Computed values

## GeScSbS4 [I-4m2]
PET-MAD-S 1.6 (machine-learned potential) results
E_f: -0.85 eV atom⁻¹

## TiWCN [R3m], at 12 GPa
MS2 results
density of states N(E) averaged over approximately E_F ± 0.2 eV: 0.311 states/eV per atom
avg. Fermi velocity v_F: 6.777 10⁵ m/s

## AlIn₅Pt₃ [No. 156], -1% [0001] uniaxial strain
PBEsol results
cell volume per atom: 20.8 Å³/atom

## GaInSc₂S₆ [No. 187]
PBEsol results
cell volume per atom: 21.6 Å³/atom

## NdOBr [No. 129]
PBEsol results
remark: not the ground state
largest local magnetic moment (spin contribution): 2.862 μB

## Cd4SSeTe2 [R3m]
MACE-MPA-0 (machine-learned potential) results
softest optical mode frequency at q = 0 (negative if unstable): 23.20 1/cm

## Mn₂Zr Laves phase
TPSS results
density of states N(E) averaged over approximately E_F ± 0.4 eV: 1.188 states/eV per atom
electron spin polarization in an energy window around E_F: 15.49 %
largest local magnetic moment (spin contribution): 1.241 μB

## Cu₃Ir [No. 225]
PET-OMat-S (machine-learned potential) results
cell volume per atom: 12.7 Å³/atom

## RuAsN [No. 31]
PBEsol results
VRH shear modulus G: 137.9 GPa
modulus of elasticity (Hill average): 347.0 GPa
Poisson's ratio (Hill): 0.259
longitudinal wave velocity of the polycrystalline aggregate: 7.038 km/s
v_t (polycrystal): 4.016 km/s
θ_D^el: 575.6 K

## Ni₃PtGeSi₃ [No. 6]
MACE-MPA-0 (machine-learned potential) results
remark: without LO-TO splitting
highest phonon wavenumber at q = 0 (without LO–TO splitting): 375 1/cm

## LuNbO4 [P21]
PBE results
mean Lu-site bond distance (CN = 7): 2.254 Å

## HfSnSi₂O₈ [No. 6], ordered Pm structure with 44% unlike-atom pairs
PBEsol results
remark: doubtful: a label or description may not fit the structure that was computed
E_rel (reference: Pm ordering, 22% unlike pairs): 0.001 meV/atom

## Sn₄Pt₄Eu [No. 194]
PBE+U results
E_f: -0.53 eV atom⁻¹

## GaCoMnNb [No. 216]
LDA results
remark: doubtful: it includes the strain energy of another functional's geometry
E_f: -0.28 eV atom⁻¹

## Ir4GeSi3 [Pm]
PBEsol results
E_f: -0.63 eV atom⁻¹

## WTiS₃Se [No. 156], (0001) biaxial strain, ε = +0.75%
PBE+D3(BJ) results
remark: doubtful
density of states N(E) averaged over approximately E_F ± 0.2 eV: 0.282 states/eV per atom

## 2H-SnS2 [P-3m1], -2.4% biaxial strain in the (0001) plane
PBE+D3(BJ) results
ε(0): 14.3
measured: unstrained SnS2 (P-3m1): static permittivity = 6.2 (along c, infrared reflectivity)

## infinite-layer CoCaO₂ [No. 123], +1% [100] uniaxial strain
PBE results
magnetization M: 0.49 μB/atom

## ferroelectric orthorhombic ZrO₂
LDA results
cell volume per atom: 10.9 Å³/atom
measured: volume = 11.28 Å³/atom (diffraction)

## NiMo₃ [No. 221], in the unit cell of Fe₃Ni
r2SCAN results
remark: doubtful
density of states N(E) averaged over approximately E_F ± 0.2 eV: 0.547 states/eV per atom

## Ruddlesden-Popper Ba2SnO4 [I4/mmm]
PBEsol results
calculated E_gap: 2.76 eV

## cubic perovskite ZrBaO₃, +1.5% [001] uniaxial strain
PBE results
cell volume per atom: 15.2 Å³/atom
measured: unstrained ZrBaO3 (Pm-3m): volume = 14.73 Å³/atom (diffraction)

## aleksite (Bi₂PbS₂Te₂)
HSE06 results
calculated E_gap: 0.74 eV

## AlY₃N₄ [No. 65], ordered Immm structure with 42% unlike-atom pairs
PET-MAD-S 1.6 (machine-learned potential) results
cell volume per atom: 13.3 Å³/atom

## TaWC2 [R-3m]
r2SCAN results
remark: doubtful: it includes the strain energy of another functional's geometry
E_f: -0.24 eV atom⁻¹

## SiSe₂ [No. 152], (0001) biaxial strain, ε = -0.5%
RPBE results
E_strain: 0.032 meV/atom
mean in-plane stress (negative in compression): -0.221 GPa

## tetragonal TiPbO₃, (110) biaxial strain, ε = -3.6%
r2SCAN results
effective mass of electrons: 0.74 m_0

## cubic TiBaO₃ [No. 221]
PBEsol results
volumetric mass density: 6.179 g/cm³
mean nearest-neighbor separation: 2.151 Å
a: 3.972 Å
mean Ti-site bond distance (CN = 6): 1.986 Å
measured: density = 6.02 g/cm³ (cubic), a = 4.009 Å (cubic, above 120 C)

## Al₂Mo [No. 141], (001) biaxial strain, ε = +1%
PET-OMAD-S (machine-learned potential) results
E_strain: 1.869 meV/atom
mean in-plane stress (negative in compression): 1.995 GPa

## Al₂FeLa₃O₉ [No. 123]
PBEsol results
cell volume per atom: 10.8 Å³/atom

## alpha-cristobalite SiO₂ [No. 92], +1% [110] uniaxial strain
non-SCC DFTB (tight binding) results
E_strain: 0.264 meV/atom
uniaxial stress (+ tensile, − compressive): 0.625 GPa

## ScGe₂NbO₈ [No. 82], -1% [001] uniaxial strain
MACE-MPA-0 (machine-learned potential) results
E_strain: 0.648 meV/atom
uniaxial stress (+ tensile, − compressive): -1.995 GPa